RbHS [P21/m] by HSE06@PBE → calculated band gap Eg 4.25 eV
SbFeO2F2 [C2/c], +1% biaxial strain in the (100) plane by r²SCAN (remark: doubtful) → orientationally averaged effective hole mass (harmonic average) 1.335 m_0
orthorhombic Co1 Fe1 [Imma], (001)-plane biaxial strain: +0.8% by MACE-MPA-0 (machine-learned potential) → volume per atom 11.7 Å³/atom [experimental value: unstrained Co1 Fe1 (Pm-3m): volume 11.66 Å³/atom (diffraction)]
tetragonal Al1 B1 N2 [P-4m2] by HSE → calculated smallest direct gap 4.400 eV
rhombohedral dialuminum trisulfide (Al2S3) [R-3c], +3% biaxial strain parallel to (0001), zero out-of-plane strain by PBE+D2 → calculated smallest direct gap 2.441 eV [experimental value: unstrained Al2S3 (α, P61): band gap 4.1 eV (300 K)]
tetragonal K2 Mo1 O6 Zr1 [P4/mmm], pressure: 2 GPa by GGA-PBEsol → volume per atom 13.0 Å³/atom
tetragonal Nb1 O6 Pb2 Ti1 [P4/mmm] by GGA-PBE → crystal density 8.260 g/cm3, mean nearest-neighbor separation 2.157 Å, lattice parameter a 4.031 Å, lattice parameter c 8.056 Å, mean distance d_avg of the 12 nearest atoms from the Pb site 2.852 Å
monoclinic ordered Ge0.5Si2.5N4 [Pm], +2% [010] uniaxial strain by GFN1-xTB (tight binding) → conduction-band effective mass 0.87 m_0
Mo1 S6 W2, sheet, +1.2% uniaxial strain along the shortest lattice vector by PBE+rVV10L → ionization potential 5.80 eV
tetragonal ditantalum silicide (Ta2Si) [I4/mcm] by MS2 → calculated band gap Eg 0.00 eV [experimental value: band gap 0 eV (metallic, no gap)]
orthorhombic N3 Nb2 V1 [Immm] by WC → density of states within about 0.2 eV of the Fermi energy 0.591 states/eV per atom, electron spin polarization in an energy window around EF 18.24 %, maximum atom-resolved spin moment 0.844 μB
monoclinic As4 In6 P1 Sb1 [Pm], (001)-plane biaxial strain: -1% by GGA-PBE → volume per atom 29.7 Å³/atom
hexagonal Al1 Ga1 Sr1 [P-6m2] by GGA-PBEsol (remark: without LO-TO splitting) → highest phonon wavenumber at q = 0 (without LO–TO splitting) 297 cm^-1
K5LiS6 [Amm2] by GGA-PBE → formation enthalpy -0.89 eV atom⁻¹
trigonal As2 Ga3 P1 [P3m1] by GGA-PBE → calculated smallest direct gap 0.485 eV
TiCoNiSi6 [P3m1] by LDA (VWN) → density of states within about 0.2 eV of the Fermi energy 0.272 states/eV per atom